We ran GGA-PBEsol on Ga3Au (space group Amm2) (+3% biaxial strain in the (001) plane) (remark: doubtful) and found that its energy relative to the unstrained cell is 5.859 meV/atom. When HfZr2TiO8 (space group I-4) is calculated with GW (G0W0@PBEsol), the theoretical band gap is 5.34 eV. We ran GGA-PBE on FeLaO3 (space group R-3c) (at 12 GPa) and found that its theoretical band gap is 0.00 eV. When Zn3GaAlO6 (space group R3m) (+3% uniaxial strain along [0001]) is calculated with GGA-PBEsol, the mean electron mass is 0.21 m_e. As measured, unstrained Si3N4 (P63/m) has a highest zone-centre phonon of 1047 cm⁻¹ (Raman). When β-Si3N4 (space group P63/m) (-0.8% biaxial strain in the (0001) plane) is calculated with GGA-PBEsol (remark: without LO-TO splitting), the top optical phonon is 1054 cm-1. We ran GGA-PBE on ordered Sr0.5Ca0.5MnBi2 (space group P4mm) (remark: not the ground state; doubtful) and found that its density of states within about 0.2 eV of the Fermi level is 0.670 states/eV per atom. Experimentally, unstrained BaS (rock salt, Fm-3m) has a band gap of 3.78 eV (indirect). We ran GW (G0W0@LDA) on rock-salt BaS (space group Fm-3m) (+1% biaxial strain in the (001) plane) and found that its theoretical band gap is 3.58 eV. We ran PET-OMat-S (machine-learned potential) on VInO3 (space group R3c) (-1.2% uniaxial strain along [0001]) and found that its volume is 11.8 Å³/atom. We ran GGA-PBE on NbV2TiO8 (space group C2/m) (+0.5% biaxial strain in the (010) plane) and found that its density of states within about 0.4 eV of the Fermi level is 0.475 states/eV per atom, its spin polarisation near the Fermi level is 91.13 %, its largest spin moment on one atom is 1.091 μB, its energy relative to the unstrained cell is 0.579 meV/atom and its mean in-plane stress, positive in tension is 1.731 GPa. When Al2ThC (space group R-3m) is calculated with MACE-MPA-0 (machine-learned potential), the volume is 18.9 Å³/atom. We ran GGA-PBEsol on a two-dimensional crystal of ordered TiS1.5Se0.5 (on the lattice of Hf2S3Se) (remark: doubtful: the cells may differ in a second way, such as a distortion that only some of them made, so their differences needn't come from the stated change) and found that its electron affinity is 5.54 eV. When ordered Sn0.5Ge0.5Se (space group P2_1/m) is calculated with rev-vdW-DF2, the energy of formation is -0.35 eV/atom. We ran MACE-MPA-0 (machine-learned potential) on SnTe2O6 (space group Pa-3) (remark: without LO-TO splitting) and found that its top optical phonon is 756 cm-1. When a sheet of Mg2SnBr6 is calculated with HSE06@PBE, the theoretical band gap is 3.71 eV. Experimentally, unstrained InP (F-43m) has a volume of 25.41 Å³/atom (diffraction). When zinc-blende InP (space group F-43m) (+1% biaxial strain in the (001) plane) is calculated with SCAN, the volume is 25.7 Å³/atom. When Sn3Au7Pd2 (space group P3m1) (on the lattice of Pd2Co7Sn3) is calculated with GGA-PBEsol, the density of states within about 0.4 eV of the Fermi level is 0.265 states/eV per atom.